{"formula": "CdTi₈Sn₇F₄₈", "sg": "Fm-3m", "xc": "PBE0", "mean atomic volume [Å^3/atom]": 19}
{"formula": "CaHfO₃", "sg": "I4/mcm", "xc": "HSE06 hybrid DFT", "net magnetization [Bohr magnetons per atom]": 0.0}
{"formula": "ζ′-Ag₂Ga", "case": "(11-21)-oriented surface", "xc": "r2SCAN meta-GGA", "H adsorption energy (r2SCAN) [eV]": 0.219, "E_ads of CO (r2SCAN) [eV]": -0.30, "atomic hydrogen adsorption energy minus CO adsorption energy from the r²SCAN meta-GGA [eV]": 0.52}
{"formula": "orthorhombic DyCrO₃", "xc": "HSE06 hybrid DFT", "remark": "4f levels left out", "computed lowest direct bandgap [eV]": 4.51, "measured": "optical gap = 3.28 eV (from a Tauc plot for a direct gap, at an unstated temperature, by diffuse reflectance, on a powder)"}
{"formula": "Ag₃Ge₅P₆", "sg": "I-43m", "xc": "r2SCAN+rVV10", "mean atomic volume [Å^3/atom]": 20, "measured": "volume = 19.64 Å³/atom (diffraction)"}
{"formula": "P₄O₆", "sg": "I-43m", "xc": "r2SCAN+rVV10", "mass density [g/cm^3]": 2.02, "E_hull (compound itself excluded from the hull) [meV/atom]": 229, "E_coh [eV per atom]": 4.72, "measured": "P2O3 (monoclinic, P21/m): density = 2.135 g/cm³; P4O6 (P21/m): cohesive energy = 4393.7 kJ/mol (enthalpy of atomisation at 298 K)"}
{"formula": "Ni₅Al₆", "sg": "Immm", "xc": "r2SCAN, from the Fermi surface", "mean intraband plasma frequency [eV]": 5.01}
{"formula": "PtVO₄", "sg": "Cmmm", "xc": "r2SCAN meta-GGA", "maximum on-site magnetic moment [Bohr magnetons]": 0.80, "saturation magnetisation μ_0M_s [T]": 0.00, "FM stabilisation energy against the most favourable competing order [meV per magnetic atom]": -19}
{"formula": "CoNiSi4", "sg": "R-3m", "case": "dilute Mn solute", "xc": "r2SCAN meta-GGA", "enthalpy of solution of Mn [eV]": -0.07, "ΔH_sol(Mn) at saturation [eV]": 0.66, "change in crystal volume on incorporating a single manganese impurity [Å³]": 4.5}
{"formula": "Sc₃GeSe₂", "sg": "Immm", "xc": "r2SCAN meta-GGA", "mean atomic volume [Å^3/atom]": 21}
{"formula": "ScGe₂", "sg": "Cmcm", "case": "compare: mixture", "xc": "DFT-LDA", "LDA equilibrium volume [Å^3/atom]": 17.24, "LDA formation energy [eV per atom]": -0.680}
{"formula": "Ba₂AgCd", "sg": "Amm2", "xc": "r2SCAN meta-GGA", "net magnetization [Bohr magnetons per atom]": 0.0}
{"formula": "Y₄AgSe₃", "sg": "Cmmm", "xc": "r2SCAN+rVV10", "ΔE_f [eV per atom]": -1.6}
{"formula": "Ca₂Au₃Pb₂", "sg": "R-3m", "xc": "r2SCAN+rVV10", "compression modulus [GPa]": 63}
{"formula": "V₂₀Si₄C₇As", "sg": "Cmm2", "xc": "r2SCAN meta-GGA", "compression modulus [GPa]": 240}
{"formula": "Cu8Hg3TaSi4Te8Se8", "sg": "C2", "xc": "r2SCAN+rVV10", "remark": "the magnetic order is undecided", "maximum on-site magnetic moment [Bohr magnetons]": 0.61, "saturation magnetisation μ_0M_s [T]": 0.00, "magnitude of the spin polarisation of the Fermi-level density of states [%]": 0.00, "FM stabilisation energy against the most favourable competing order [meV per magnetic atom]": -3}